Within GGA-PBEsol, a neutral Ba-site vacancy (V_Ba) in monoclinic AlBBa2Pd6 (C2/m) (30 atoms/cell) is found to have an electronic density of states near the Fermi level (within about 0.4 eV) of 0.353 states/eV per atom.
Se substituting for S (site 1 of 3) in Cu2ZnSnS4 (Pmn21) (1 in 16) was studied in HISS (remark: doubtful), where its computed width of the largest electronic gap close to E_F equals 1.659 eV.
Pd on the Au site (Pd_Au) in hexagonal AuC2SnZr4 (P-6m2) (1 of 4 replaced) was studied in r²SCAN+SOC (remark: doubtful: it includes the strain energy of another functional's geometry), where its substitution energy E_sub equals 0.20 eV.
Y on the Sn site (Y_Sn) in ilmenite-type O3SnZn (R-3) (1 of 8 replaced) was studied in r²SCAN, where its computed width of the largest electronic gap close to E_F equals 2.147 eV and its computed occupied-unoccupied gap equals 0.000 eV. Experimentally, undoped O3SnZn (R-3) has an optical gap of 3.7 eV (at an unstated temperature, by optical absorption).
the trigonal As4CaMg5 (11-20) surface (P-3m1) (6.4 Å thick film) was studied in GGA-PBEsol, where its electron affinity (EA) equals 3.96 eV.
A two-dimensional structure of monoclinic GeS4Se4Sn3 (Pm) (1-layer-thick film) was studied in HSE06+D3, where its electron affinity (EA) equals 5.19 eV.
The (001) surface of KInS (Cmcm) (6.0 Å film) was studied in HISS, where its ionization potential (IP) equals 4.32 eV.
The (100) surface of Ba3SnCl2 (Immm) (9.5 Å film) was studied in PET-OMat-S (machine-learned potential), where its surface energy per unit area equals 0.36 J m⁻².
Within GGA-PBEsol, Ti on the Hf site (Ti_Hf) in trigonal AsHfPZr (P-3m1) (1 of 8 replaced) is found to have an electronic density of states near the Fermi level (within about 0.4 eV) of 0.273 states/eV per atom.
Within r²SCAN, C substituting for N in η-Ti3N2 (R-3m) (1 in 14) is found to have a length of lattice vector a of 3.004 angstrom, a c-axis lattice parameter of 21.51 angstrom, a mean dopant-site bond length (CN = 6) of 2.110 angstrom and a relative change in volume per atom of 0.505 %.
the hexagonal CoCu2Ni (11-20) surface (P-6m2) (7.4 Å thick film) was studied in HSE, where its computed E_gap equals 0.00 eV.
MgHoSn (I4/mmm) was studied in r²SCAN, where its E_f equals -0.72 eV/atom.
the tetragonal NbPd2Zr3 (101) surface (P4/mmm) (12.7 Å thick film) was studied in BEEF-vdW (remark: doubtful: it includes the strain energy of another functional's geometry), where its surface energy per unit area equals 2.00 J m⁻².
Within PET-OMAD-S (machine-learned potential), the monoclinic IrSi2Ti2 (010) surface (C2/m) (7.7 Å thick film) is found to have a surface energy per unit area of 2.36 J m⁻².
Within optB88-vdW, Nb on the Al site (Nb_Al) in CsCl-type AlRu (1 of 16 replaced) (remark: doubtful: it includes the strain energy of another functional's geometry) is found to have a substitution energy E_sub of -0.13 eV.
Within HSE, the (11-20) surface of Ta2V2CN3 (P3m1) (7.8 Å film) is found to have an electronic density of states near the Fermi level (within about 0.2 eV) of 0.270 states/eV per atom.
Within r²SCAN, monoclinic CSi8Sn (Cm) is found to have a length of lattice vector a of 6.554 angstrom, a b of 3.784 angstrom and a c-axis lattice parameter of 15.82 angstrom.
Within r²SCAN+rVV10, neutral antisite Se on the S sublattice (Se_S) (site 4 of 5) in a sheet of GeS5Se5Sn4 (30 atoms/cell) (remark: doubtful) is found to have an ionization potential (IP) of 6.56 eV.
the tetragonal I4SeTl2 (101) surface (I4/mmm) (11.7 Å thick film) was studied in HSE, where its surface energy per unit area equals 0.04 J m⁻².
Within HSE, a (0001)-cut slab of Ca4PdPt2 (thickness ≈ 8 Å, indices referred to the ordered cell, Sr substituted for the outermost Ca) is found to have a computed E_gap of 0.00 eV.
the tetragonal Mg4ScZn5 (101) surface (P4/mmm) (12.8 Å thick film) was studied in HISS, where its computed E_gap equals 0.00 eV.
the cubic Al2CoCu (110) surface (Fm-3m) (8.2 Å thick film) was studied in r²SCAN+rVV10, where its WF equals 4.82 eV.
Within r²SCAN+rVV10, a neutral Sb vacancy in YPb2SbO6 (C2/m) (40-atom cell, from the pure elements) is found to have an E_form of 11.11 eV.
Within LDA, neutral antisite S on the Pb sublattice (S_Pb) (next to 6 Se) in triclinic Pb6SSe4Te (P1) (36 atoms/cell) is found to have a cell spin magnetic moment of 1.999 μ_B and a maximum spin magnetic moment on a single atom of 0.825 μ_B.
Within HSE, Y on the In site (Y_In) in a sheet of Cl3In (1 of 8 replaced) is found to have a computed width of the largest electronic gap close to E_F of 5.425 eV and a computed occupied-unoccupied gap of 5.425 eV.
orthorhombic Co6IrNi5 (Cmmm) was studied in r²SCAN, where its length of lattice vector a equals 3.558 angstrom, its b equals 10.31 angstrom and its c-axis lattice parameter equals 7.229 angstrom.
monoclinic AuCaPSr (Cm) was studied in r²SCAN+rVV10, where its mean atomic volume equals 28.9 Å³ per atom.
Within r²SCAN, the orthorhombic HfO8Ti2V (010) surface (Immm) (9.8 Å thick film) is found to have an avg. NN distance r_NN of 1.889 angstrom, a distance between the top and bottom atomic planes of the slab of 9.062 angstrom and a minimum distance between any two atoms of 1.695 angstrom.
Within v2-sregTM, cubic GaNiV6 (Pm-3) is found to have a computed E_gap of 0.00 eV.
Within PET-OMat-S (machine-learned potential), cubic CoGaMnRu (F-43m) is found to have an E_f of -0.21 eV/atom.
rhombohedral NPdTi2 (R-3m) was studied in HSE, where its computed E_gap equals 0.00 eV.
the orthorhombic Al6Co5Fe (010) surface (Cmmm) (12.0 Å thick film) was studied in r²SCAN-L, where its computed E_gap equals 0.00 eV.